Simulation summary

* rhombohedral ordered Cs2I0.5Cl0.5 (R-3m): vdW-DF3-opt2 V/N 66 Å^3/atom
* orthorhombic Ca2PbGeTe4 (Cmmm): r2SCAN+rVV10 V/N 31 Å^3/atom
* rhombohedral Ag3Cd3GaTe6 (R3): r2SCAN+rVV10 V/N 30 Å^3/atom
* trigonal TiSi15C16 (P3m1): DFT-HSE06 V/N 10 Å^3/atom
* tetragonal Fe2CoRh (P4/mmm): DFT-r2SCAN V/N 13 Å^3/atom
* cubic BiAs3O6 (P2_13): DFT-HSE06 V/N 19 Å^3/atom
* Fe2AlGe2 (P-4c2): DFT-r2SCAN V/N 14 Å^3/atom
* tetragonal Mg5Zr2Sb4 (P-4m2): DFT-PBEsol V/N 24 Å^3/atom
* orthorhombic LuCuO3 (Pbcm): r2SCAN+U V/N 12 Å^3/atom
* orthorhombic SiC (silicon carbide) (Pbca): DFT-HSE06 V/N 10 Å^3/atom [experiment: SiC (R3m): volume = 10.35 Å³/atom (diffraction)]
* orthorhombic Hf4TaReTe4 (Cmmm): r2SCAN+rVV10 V/N 23 Å^3/atom
* tetragonal BaLa2Se4 (I-42d): DFT-HSE06 V/N 28 Å^3/atom
* rhombohedral CdIn3AsSe4 (R3m): r2SCAN+rVV10 V/N 31 Å^3/atom
* trigonal Sc3BN (P-3m1): DFT-r2SCAN V/N 15 Å^3/atom
* trigonal Mg12Se2S21 (P3): DFT-HSE06 V/N 19 Å^3/atom
* orthorhombic Ac2MgCd3Al4 (C222): DFT-PBEsol V/N 24 Å^3/atom
* tetragonal Hf5Mo3O (P4/mmm): DFT-PBEsol V/N 17 Å^3/atom
* monoclinic BaLaHfIrS6 (P2_1): HSEsol V/N 21 Å^3/atom
* Zr4TiTe4 (I4/m): vdW-DF-cx V/N 24 Å^3/atom
* tetragonal LuHfN2 (P4/mmm), NM calculation: DFT-r2SCAN V/N 12 Å^3/atom
* monoclinic ordered BeTe0.8S0.2 (C2): r2SCAN+rVV10 V/N 21 Å^3/atom
* hexagonal ThRhSn (P-62m): r2SCAN+rVV10 V/N 22 Å^3/atom
* hexagonal KBaBi (P6_3/mmc): r2SCAN+rVV10 V/N 40 Å^3/atom
* hexagonal NiGe (nickel germanide) (P6_3/mmc): DFT-r2SCAN V/N 14 Å^3/atom [experiment: NiGe (Pnma): volume = 13.40 Å³/atom (diffraction)]
* rhombohedral ScBr3 (scandium bromide) (R-3c): r2SCAN+rVV10 V/N 28 Å^3/atom
* rhombohedral SrCa3Al2Ge2O12 (R3m): r2SCAN+rVV10 V/N 10 Å^3/atom
* rhombohedral InHf6N4 (R-3m): DFT-PBEsol V/N 14 Å^3/atom
* tetragonal MoZn2Ga (P4/mmm): DFT-r2SCAN V/N 14 Å^3/atom
* cubic NF3 (nitrogen trifluoride) (P2_13): r2SCAN+rVV10 V/N 14 Å^3/atom
* cubic Mg2Pb (magnesium plumbide) (Fm-3m): DFT-r2SCAN V/N 26 Å^3/atom [experiment: volume = 26.62 Å³/atom (diffraction)]
* tetragonal Ta3W4GeSi13 (I4mm): r2SCAN+rVV10 V/N 14 Å^3/atom
* InS (P-3m1): r2SCAN+rVV10 V/N 26 Å^3/atom [experiment: InS (Pnnm): volume = 23.29 Å³/atom (diffraction)]